First-principles data

At the vdW-DF-cx level, InNbO4 (P2/c) shows an elastic stiffness coefficient c33 of 274 GPa, an elastic stiffness coefficient c44 of 66.1 GPa and an elastic stiffness coefficient c66 of 59.5 GPa.
At the PBEsol level, orthorhombic SnCaO3 (Pnma) shows an elastic stiffness coefficient c33 of 247 GPa, an elastic stiffness coefficient c44 of 71.7 GPa and an elastic stiffness coefficient c66 of 90.9 GPa.
At the rev-vdW-DF2 level, zinc-blende ZnS shows an elastic stiffness coefficient c33 of 99.4 GPa, an elastic stiffness coefficient c44 of 46.4 GPa and an elastic stiffness coefficient c66 of 46.4 GPa. Measurements on it find a C44 of 45.1 GPa (cubic, single crystal, 302 K).
At the B3LYP level, tetragonal WSi2 (I4/mmm) shows an elastic stiffness coefficient c33 of 526 GPa, an elastic stiffness coefficient c44 of 197 GPa and an elastic stiffness coefficient c66 of 188 GPa. As measured, it has a C33 of 552.3 GPa, a C44 of 211.6 GPa and a C66 of 217.5 GPa.
According to optB88-vdW, BaMnF4 (Cmc21) has an elastic stiffness coefficient c33 of 63.0 GPa, an elastic stiffness coefficient c44 of 18.6 GPa and an elastic stiffness coefficient c66 of 22.8 GPa.
According to optB88-vdW, monoclinic LaPO4 (P21/c) has an elastic stiffness coefficient c33 of 185 GPa, an elastic stiffness coefficient c44 of 46.5 GPa and an elastic stiffness coefficient c66 of 45.2 GPa.
At the HSEsol level, skutterudite RhAs3 shows an elastic stiffness coefficient c33 of 278 GPa, an elastic stiffness coefficient c44 of 87.4 GPa and an elastic stiffness coefficient c66 of 87.4 GPa.
According to optB88-vdW, PtAs2 (Pa-3) has an elastic stiffness coefficient c33 of 286 GPa, an elastic stiffness coefficient c44 of 66.4 GPa and an elastic stiffness coefficient c66 of 66.4 GPa.
According to optB86b-vdW, scheelite-type WPbO4 has an elastic stiffness coefficient c33 of 94.7 GPa, an elastic stiffness coefficient c44 of 25.5 GPa and an elastic stiffness coefficient c66 of 41.4 GPa.
According to vdW-DF-cx, Ni has an elastic stiffness coefficient c33 of 307 GPa, an elastic stiffness coefficient c44 of 145 GPa and an elastic stiffness coefficient c66 of 145 GPa. Measurements on it find a C44 of 124.7 GPa (fcc).
At the revPBE level, orthorhombic PbAlO4B (Pnma) shows an elastic stiffness coefficient c33 of 113 GPa, an elastic stiffness coefficient c44 of 67.6 GPa and an elastic stiffness coefficient c66 of 48.5 GPa.
According to PBE+U, alpha-Fe2O3 (R-3c) has an elastic stiffness coefficient c33 of 276 GPa, an elastic stiffness coefficient c44 of 73.0 GPa and an elastic stiffness coefficient c66 of 82.1 GPa. Experimentally, it has a C33 of 299.2 GPa (single crystal, 298 K, ultrasonic), a C44 of 85.69 GPa (hematite, single crystal, 298 K) and a C66 of 93.5 GPa (hematite, single crystal).
At the PBE0 level, perovskite ZnKF3 (Pm-3m) shows an elastic stiffness coefficient c33 of 132 GPa, an elastic stiffness coefficient c44 of 35.9 GPa and an elastic stiffness coefficient c66 of 35.9 GPa. Experiment gives it a C44 of 38.1 GPa.
At the B3LYP level, diamond (C) shows an elastic stiffness coefficient c33 of 1107 GPa, an elastic stiffness coefficient c44 of 581 GPa and an elastic stiffness coefficient c66 of 581 GPa. As measured, it has a C44 of 577.4 GPa (cubic, 298 K).
According to r2SCAN+D4, rock-salt ZrN (Fm-3m) has an elastic stiffness coefficient c33 of 566 GPa, an elastic stiffness coefficient c44 of 127 GPa and an elastic stiffness coefficient c66 of 127 GPa. Measurements on it find a C44 of 138 GPa (rock salt).
According to HSE06+D3, BaSO4 (Pnma) has an elastic stiffness coefficient c33 of 116 GPa, an elastic stiffness coefficient c44 of 7.0 GPa and an elastic stiffness coefficient c66 of 25.8 GPa.
At the OFR2 level, fcc Pb shows an elastic stiffness coefficient c33 of 57.5 GPa, an elastic stiffness coefficient c44 of 18.9 GPa and an elastic stiffness coefficient c66 of 18.9 GPa. In experiments on it, the C44 is 14.98 GPa (fcc, single crystal, 296 K, adiabatic).
According to HSE06, MgAl2O4 spinel (Fd-3m) has an elastic stiffness coefficient c33 of 284 GPa, an elastic stiffness coefficient c44 of 154 GPa and an elastic stiffness coefficient c66 of 154 GPa. In the lab, MgAl2O4 (Fd-3m) shows a C44 of 154 GPa (spinel, 298 K).
According to HSEsol, YAG (Al5Y3O12) has an elastic stiffness coefficient c33 of 349 GPa, an elastic stiffness coefficient c44 of 117 GPa and an elastic stiffness coefficient c66 of 117 GPa. When it is measured, the C44 is 115 GPa (cubic).
At the rev-vdW-DF2 level, β-GaS (P63/mmc) shows an elastic stiffness coefficient c33 of 35.9 GPa, an elastic stiffness coefficient c44 of 10.0 GPa and an elastic stiffness coefficient c66 of 40.6 GPa. When GaS (P63/mmc) is measured, the C33 is 35.8 GPa (β, single crystal, Brillouin scattering), the C44 is 13.3 GPa (β, neutron scattering) and the C66 is 44.3 GPa (Brillouin scattering by Polian et al.).
At the BEEF-vdW level, GaP shows an elastic stiffness coefficient c33 of 122 GPa, an elastic stiffness coefficient c44 of 63.7 GPa and an elastic stiffness coefficient c66 of 63.7 GPa. Experiment gives GaP (F-43m) a C44 of 70.33 GPa (single crystal, 300 K).
According to r2SCAN+rVV10, tetragonal VHoO4 (I41/amd) has an elastic stiffness coefficient c33 of 340 GPa, an elastic stiffness coefficient c44 of 51.1 GPa and an elastic stiffness coefficient c66 of 18.6 GPa. Experimentally, VHoO4 (I41/amd) has a C33 of 310.5 GPa, a C44 of 48.5 GPa and a C66 of 16.1 GPa.
According to HSE06+D3, alpha-Sr3P2O8 has an elastic stiffness coefficient c33 of 217 GPa, an elastic stiffness coefficient c44 of 50.9 GPa and an elastic stiffness coefficient c66 of 50.2 GPa.
According to optB86b-vdW, mullite-type Ga4Bi2O9 has an elastic stiffness coefficient c33 of 201 GPa, an elastic stiffness coefficient c44 of 61.5 GPa and an elastic stiffness coefficient c66 of 69.8 GPa.